Calculated properties

With DFT-HSE06, we obtain for Mg8SeTe7 (Pmm2) (+1.5% uniaxial strain along [010]) a lattice constant a of 4.530 Å, a lattice constant b of 9.197 Å, a lattice constant c of 12.63 Å, a density of 3.680 g/cm³, a mean distance to the nearest neighbour of 2.749 Å and a shortest distance from Se to its first shell of neighbours of 2.621 Å.
Calculations on C10H8Br2F2N2Pt (P-1) (at 0.5 GPa) with r2SCAN+rVV10 yield a lattice constant a of 6.613 Å, a lattice constant b of 7.267 Å, a lattice constant c of 7.365 Å, a density of 3.151 g/cm³ and a mean distance to the nearest neighbour of 1.289 Å.
With DFT-r2SCAN, we obtain for CuSc$_{2}$Ti (P4/mmm, tetragonal) (-1.5% strain applied along the [001] axis) a lattice constant a of 3.130 Å, a lattice constant c of 7.687 Å, a density of 4.438 g/cm³, a mean distance to the nearest neighbour of 2.873 Å, a shortest distance from Sc to its first shell of neighbours of 2.812 Å and a longest distance from Sc to its first shell of neighbours of 3.130 Å.
Calculations on AsPbRb (P6$_{3}$mc, hexagonal) with DFT-HSE06 yield a lattice constant a of 4.320 Å, a lattice constant c of 13.26 Å, a density of 5.695 g/cm³ and a mean distance to the nearest neighbour of 3.013 Å.
Calculations on ε-Ag3Sn (Pmmn) (-1% biaxial strain in the (100) plane) with DFT-r2SCAN yield a lattice constant a of 4.874 Å, a lattice constant b of 5.984 Å, a lattice constant c of 5.120 Å, a density of 9.839 g/cm³, a mean distance to the nearest neighbour of 2.928 Å and a shortest distance from Sn to its first shell of neighbours of 2.937 Å. In the lab, Ag3Sn (Pmmn) shows a = 2.99, c = 4.81 Å (on the paper's own axes). In the lab, unstrained Ag3Sn (Cu3Ti type (oP8), Pmmn) shows a density of 9.93 g/cm³.
Calculations on Cd$_{2}$MgTe$_{3}$ (Cc, monoclinic) with DFT-HSE06 yield a lattice constant a of 7.993 Å, a lattice constant b of 13.85 Å, a lattice constant c of 7.999 Å, a density of 5.031 g/cm³, a mean distance to the nearest neighbour of 2.810 Å and a β of the conventional cell of 109.5 °.
Calculations on IrNi3Ge2Si2 (Pm) (-2.4% uniaxial strain along [001]) with DFT-r2SCAN yield a lattice constant a of 5.286 Å, a lattice constant b of 3.460 Å, a lattice constant c of 5.750 Å, a density of 8.997 g/cm³, a mean distance to the nearest neighbour of 2.327 Å and a shortest distance from Ni to its first shell of neighbours of 2.262 Å.
Calculations on C$_{30}$H$_{36}$Br$_{2}$N$_{2}$O$_{4}$ (P$\bar{1}$, triclinic) with HSE06+D3 (remark: doubtful: two programs disagree under rVV10) yield a lattice constant a of 4.621 Å. Experimentally, it has a = 4.681, b = 8.334, c = 18.206 Å (153 K, X-ray diffraction, on the paper's own axes).
Calculations on Ca2Pt2In (C2/c) (+1.5% biaxial strain in the (100) plane) with DFT-r2SCAN yield a lattice constant a of 9.976 Å, a lattice constant b of 5.770 Å, a lattice constant c of 8.268 Å, a density of 8.457 g/cm³, a mean distance to the nearest neighbour of 2.816 Å and a shortest distance from Ca to its first shell of neighbours of 3.051 Å. When Ca2Pt2In (C2/c) is measured, a = 10.043, b = 5.689, c = 8.131 Å (X-ray powder and single-crystal diffraction, on the paper's own axes).
With DFT-PBEsol, we obtain for B2 MnPd (-2% equibiaxial strain in (111)) (remark: not the ground state) a lattice constant a of 3.043 Å, a density of 9.512 g/cm³, a mean distance to the nearest neighbour of 2.615 Å, a shortest distance from Mn to its first shell of neighbours of 2.615 Å, a longest distance from Mn to its first shell of neighbours of 2.696 Å and a strain normal to the (111) plane of 1.450 %. Experimentally, unstrained MnPd (Pm-3m) has a = 3.15 Å (diffraction).
With DFT-r2SCAN, we obtain for AuIn$_{4}$La$_{12}$Pd (P$\bar{6}$2m, hexagonal) (-2.25% equibiaxial strain in (0001)) a lattice constant a of 8.889 Å, a lattice constant c of 8.356 Å, a density of 7.056 g/cm³, a mean distance to the nearest neighbour of 3.222 Å, a shortest distance from In to its first shell of neighbours of 3.388 Å and a longest distance from In to its first shell of neighbours of 3.878 Å.
Calculations on paramontroseite vanadium(IV) oxide (-2.4% equibiaxial strain in (010)) with DFT-r2SCAN yield a lattice constant a of 9.058 Å, a lattice constant b of 2.851 Å, a lattice constant c of 4.693 Å, a density of 4.546 g/cm³, a mean distance to the nearest neighbour of 1.830 Å and a shortest distance from O to its first shell of neighbours of 1.811 Å. Experiment gives VO2 (Pnma) a = 9.446 Å (quoted from Muller and Joubert, on the paper's own axes). Experiment gives unstrained VO2 (paramontroseite, orthorhombic, Pnma) a density of 4 g/cm³.